Calculated properties

| Formula | Space group | System | Method | Volume [Å³ per atom] | expt. |
|---|---|---|---|---|---|
| cubic Cu$_{2}$ZnO$_{4}$ | Fd$\bar{3}$m, no. 227 | spin-paired calculation | r2SCAN | 10.1 | - |
| orthorhombic Sr$_{2}$Cu$_{2}$O$_{5}$ | Ima2, no. 46 | - | PBEsol | 12.8 | - |
| cubic LiCu$_{3}$VTe$_{4}$ | P$\bar{4}$3m, no. 215 | - | r2SCAN | 24.9 | - |
| monoclinic NaUOsO$_{6}$ | Cm, no. 8 | - | r2SCAN | 13.6 | - |
| tetragonal Li$_{3}$AlP$_{2}$ | P$\bar{4}$m2, no. 115 | - | LAK | 16.0 | - |
| hexagonal CoNiSi | P6$_{3}$/mmc, no. 194 | - | r2SCAN | 10.7 | - |
| orthorhombic Y$_{2}$Rh$_{3}$Ir$_{2}$B$_{4}$ | Fmmm, no. 69 | - | r2SCAN | 13.6 | - |
| hexagonal NpOF$_{2}$ | P6$_{3}$/mmc, no. 194 | - | r2SCAN+rVV10 | 11.9 | - |
| tetragonal NiCo$_{2}$VS$_{4}$ | P$\bar{4}$2m, no. 111 | - | r2SCAN | 18.4 | - |
| orpiment (As2S3) | P21/c | - | r2SCAN+D4 | 24.0 | volume 23.38 Å³/atom (diffraction) |
| orthorhombic Ra$_{2}$GdWO$_{6}$ | Cmc2$_{1}$, no. 36 | - | r2SCAN+U | 16.1 | - |
| monoclinic Na$_{3}$Cu$_{2}$SiP$_{3}$ | C2/m, no. 12 | - | r2SCAN+rVV10 | 17.1 | - |
| orthorhombic Ta$_{3}$O$_{7}$F | Cmm2, no. 35 | - | PBEsol | 12.0 | - |
| perovskite CsCaH$_{3}$ | Pm$\bar{3}$m, no. 221 | - | r2SCAN | 19.5 | - |
| orthorhombic BaCrHO$_{2}$ | Ama2, no. 40 | - | r2SCAN | 12.9 | - |
| monoclinic AgTaI$_{6}$ | C2/c, no. 15 | - | r2SCAN+rVV10 | 37.9 | - |
| rhombohedral Li$_{5}$CdGeBi | R3m, no. 160 | - | HSE06 | 17.6 | - |
| monoclinic Na$_{2}$Ni$_{3}$O$_{6}$ | C2/m, no. 12 | - | HSE06 | 10.3 | - |
| Rb2PtAs2 | Pnma | - | r2SCAN | 32.6 | - |
| CaBe2P2 | P-3m1 | - | HSE06 | 15.9 | - |
| rhombohedral Rb$_{7}$Pd$_{6}$PtF$_{21}$ | R$\bar{3}$, no. 148 | - | r2SCAN | 16.0 | - |
| monoclinic Na$_{2}$Cr$_{2}$O$_{7}$ | C2, no. 5 | - | PBE | 24.1 | Na2Cr2O7 (P-1): volume 14.97 Å³/atom (diffraction) |
| CuZnSiB3S8 | P-4 | - | r2SCAN | 16.5 | - |
| TlScO2 | Pmmn | - | r2SCAN | 16.7 | - |
| tetragonal AuThNTe | P4/nmm, no. 129 | - | r2SCAN | 22.0 | - |
| tetragonal BaGeF$_{4}$ | P4/nmm, no. 129 | - | r2SCAN | 16.0 | - |
| rhombohedral FeF$_{4}$ | R$\bar{3}$, no. 148 | - | r2SCAN+U+rVV10 | 12.8 | - |
| rock-salt CoO | - | - | HSE06 | 9.6 | volume 9.65 Å³/atom (diffraction) |
| tetragonal Cs$_{2}$BaSnTe$_{4}$ | I$\bar{4}$, no. 82 | - | r2SCAN+rVV10 | 50.0 | - |
| NbNiAs2 | Pnma | - | PBE | 15.7 | volume 15.42 Å³/atom (diffraction) |
| tetragonal BaMn$_{2}$As$_{2}$ | I4/mmm, no. 139 | - | PBE | 22.4 | - |
| YAlI | P-3m1 | - | r2SCAN+rVV10 | 29.9 | - |